Compound, Space group, Functional, Volume per atom [Å^3/atom], measured
Fe1 Ru2 V3, "P4/mmm, tetragonal", r2SCAN, 13.0, -
KH2SeI, Pmma, r2SCAN+rVV10, 30.7, -
K5 Np1 O8, "I4̄, tetragonal", r2SCAN, 16.5, -
Ba5Mg3, P4/mmm, r2SCAN, 48.8, -
I6 In2 Rb1 Tb1, "R3, rhombohedral", r2SCAN+rVV10, 45.9, -
Pd6Cu2In, C2/m, r2SCAN, 14.7, -
Nb1 Rh1, "Pmma, orthorhombic", r2SCAN, 15.6, Nb1 Rh1 (P4/mmm): volume = 15.38 Å³/atom (diffraction)
Cu1 Er1 Pb1 S3, "Cmcm, orthorhombic", r2SCAN, 21.3, -
RbLiBeBr4, P21/m, r2SCAN+rVV10, 27.0, -
Np1 Pm2 Rb2 S6, "C2/m, monoclinic", r2SCAN+rVV10, 30.6, -
As4 Ge1 Ni1, "P2₁/c, monoclinic", r2SCAN, 18.0, -
RbPdThS3, P21/m, r2SCAN+rVV10, 27.6, -
Fe4 Pd5 Rh4, "I4/m, tetragonal", r2SCAN, 14.0, -
Fe1 S1 Se1, "P2/m, monoclinic", r2SCAN, 15.0, -
K2 O7 Ra1 Ta2, "I4/mmm, tetragonal", r2SCAN, 15.0, -
Cu3 Lu1 S3, "R3̄, rhombohedral", r2SCAN, 17.0, -
Ag4 La5 Ru1, "P4/mmm, tetragonal", r2SCAN, 26.6, -
Rb3LiTh2Te6, C2/m, r2SCAN+rVV10, 38.4, -
Pa1 Sc3 Te8 Tl4, "R3̄m, rhombohedral", r2SCAN+rVV10, 32.1, -
CaBi2TaO8, Cmmm, r2SCAN, 13.8, -
Ca2 Ni4 P3 Zn1, "P4̄m2, tetragonal", r2SCAN, 14.5, -
As4 Rh4 Ti2 Zr1, "Pm, monoclinic", r2SCAN, 16.5, -
Ca3 Mg1 Te4, "P4/mmm, tetragonal", r2SCAN+rVV10, 30.6, -
Cs2 O13 P4 Ru1, "P1̄, triclinic", r2SCAN, 15.9, -